Simulation summary

titanium molybdenum boride TiMoB4 (space group Immm), compare: mixture by BEEF-vdW → formation energy calculated with the BEEF-vdW functional -0.721 eV atom⁻¹, standard deviation σ_BEEF of the formation energy E_f 0.106 eV atom⁻¹, spread of ΔE = E − E(competing-phase mixture) 19 meV atom⁻¹, fraction of the ensemble in which it is lower in energy than the mixture of competing phases 6 %
KYBeSe3 (space group Cmcm), compare: mixture by BEEF-vdW → formation energy calculated with the BEEF-vdW functional -1.422 eV atom⁻¹, standard deviation σ_BEEF of the formation energy E_f 0.137 eV atom⁻¹, spread of ΔE = E − E(competing-phase mixture) 28 meV atom⁻¹, fraction of the ensemble in which it is lower in energy than the mixture of competing phases 7 %
L21 MgNi2Sb, compare: mixture by BEEF-vdW → formation energy calculated with the BEEF-vdW functional -0.218 eV atom⁻¹, standard deviation σ_BEEF of the formation energy E_f 0.112 eV atom⁻¹, spread of ΔE = E − E(competing-phase mixture) 86 meV atom⁻¹, fraction of the ensemble in which it is lower in energy than the mixture of competing phases 25 %
bismuth cadmium hafnium oxide Bi2CdHfO6 (space group R3), compare: mixture by BEEF-vdW → formation energy calculated with the BEEF-vdW functional -1.855 eV atom⁻¹, standard deviation σ_BEEF of the formation energy E_f 0.217 eV atom⁻¹, spread of ΔE = E − E(competing-phase mixture) 23 meV atom⁻¹, fraction of the ensemble in which it is lower in energy than the mixture of competing phases 18 %
NaPd2In (space group I4/mmm), compare: elements by BEEF-vdW → formation energy calculated with the BEEF-vdW functional -0.377 eV atom⁻¹, standard deviation σ_BEEF of the formation energy E_f 0.085 eV atom⁻¹
Hf2SnN MAX phase (space group P6_3/mmc), compare: mixture by BEEF-vdW → formation energy calculated with the BEEF-vdW functional -0.923 eV atom⁻¹, standard deviation σ_BEEF of the formation energy E_f 0.154 eV atom⁻¹, spread of ΔE = E − E(competing-phase mixture) 22 meV atom⁻¹, fraction of the ensemble in which it is lower in energy than the mixture of competing phases 4 %
Sr-In compound SrIn3 (space group P6_3/mmc), compare: mixture by BEEF-vdW → formation energy calculated with the BEEF-vdW functional -0.330 eV atom⁻¹, standard deviation σ_BEEF of the formation energy E_f 0.060 eV atom⁻¹, spread of ΔE = E − E(competing-phase mixture) 47 meV atom⁻¹, fraction of the ensemble in which it is lower in energy than the mixture of competing phases 65 %
ScBC (space group P-6m2), compare: mixture by BEEF-vdW → formation energy calculated with the BEEF-vdW functional -0.602 eV atom⁻¹, standard deviation σ_BEEF of the formation energy E_f 0.116 eV atom⁻¹, spread of ΔE = E − E(competing-phase mixture) 60 meV atom⁻¹, fraction of the ensemble in which it is lower in energy than the mixture of competing phases 38 %
Lu-Pt-Al compound LuPt2Al2 (space group I4/mmm), compare: unasked by BEEF-vdW → formation energy calculated with the BEEF-vdW functional -1.035 eV atom⁻¹, standard deviation σ_BEEF of the formation energy E_f 0.175 eV atom⁻¹
Hf-Re-Tc compound HfReTc (space group Imma), compare: mixture by BEEF-vdW → formation energy calculated with the BEEF-vdW functional -0.328 eV atom⁻¹, standard deviation σ_BEEF of the formation energy E_f 0.027 eV atom⁻¹, spread of ΔE = E − E(competing-phase mixture) 6 meV atom⁻¹, fraction of the ensemble in which it is lower in energy than the mixture of competing phases 0.0 %
rock-salt scandium arsenide, compare: elements by BEEF-vdW → formation energy calculated with the BEEF-vdW functional -1.346 eV atom⁻¹, standard deviation σ_BEEF of the formation energy E_f 0.193 eV atom⁻¹; vs expt.: formation enthalpy = -268 kJ/mol (298 K, thermochemical tables)
ScAu2Al (space group Fm-3m), compare: mixture by BEEF-vdW → formation energy calculated with the BEEF-vdW functional -0.654 eV atom⁻¹, standard deviation σ_BEEF of the formation energy E_f 0.135 eV atom⁻¹, spread of ΔE = E − E(competing-phase mixture) 46 meV atom⁻¹, fraction of the ensemble in which it is lower in energy than the mixture of competing phases 63 %
ordered Ga0.5Al0.5H3 (space group R-3), compare: mixture by BEEF-vdW → formation energy calculated with the BEEF-vdW functional 0.174 eV atom⁻¹, standard deviation σ_BEEF of the formation energy E_f 0.123 eV atom⁻¹, spread of ΔE = E − E(competing-phase mixture) 37 meV atom⁻¹, fraction of the ensemble in which it is lower in energy than the mixture of competing phases 0.0 %
Rh-Cd compound RhCd (space group Pm-3m), compare: mixture by BEEF-vdW → formation energy calculated with the BEEF-vdW functional -0.094 eV atom⁻¹, standard deviation σ_BEEF of the formation energy E_f 0.088 eV atom⁻¹, spread of ΔE = E − E(competing-phase mixture) 62 meV atom⁻¹, fraction of the ensemble in which it is lower in energy than the mixture of competing phases 32 %